Calculated properties

## KNa3Al4Se6 (C2/m)
r2SCAN+rVV10 results
V/N: 25 Å³/atom

## gamma-Ba4O9Ta2 (P63/m, No. 176)
r2SCAN+rVV10 results
V/N: 17 Å³/atom
experiment: volume = 17.83 Å³/atom (diffraction)

## MgNi4O9 (P2/c, No. 13)
r²SCAN results
V/N: 12 Å³/atom

## InLa12O48Y11 (Cm, No. 8)
r²SCAN results
V/N: 14 Å³/atom

## AgAs3Ge2 (Cc, No. 9)
r2SCAN+rVV10 results
V/N: 24 Å³/atom

## Rb16Fe15TiF48 (I4/mmm)
r2SCAN+U results
V/N: 15 Å³/atom

## LaCoGe2 (Cmcm)
r²SCAN results
V/N: 19 Å³/atom

## AsCuGeTe (I212121, No. 24)
HSE results
V/N: 24 Å³/atom

## F32H16N16O48TaXe15 (Cm, No. 8)
r2SCAN+D4 results
V/N: 15 Å³/atom

## CdGa2S2Se2 (C2, No. 5)
r2SCAN+rVV10 results
V/N: 24 Å³/atom

## monoclinic HfO2
HSE results
V/N: 12 Å³/atom
experiment: volume = 11.53 Å³/atom (diffraction)

## Cu3Ga4NdO12 (Im-3, No. 204)
r2SCAN+U results
V/N: 10 Å³/atom

## Ti3SiC (Cmcm)
r²SCAN results
V/N: 14 Å³/atom

## SrAgAsO4 (Pnma)
HSE results
V/N: 15 Å³/atom

## CoTaTe3 (P21/m, No. 11)
r²SCAN results
V/N: 27 Å³/atom

## CuAl2AsSe2 (I-4m2)
r2SCAN+rVV10 results
V/N: 22 Å³/atom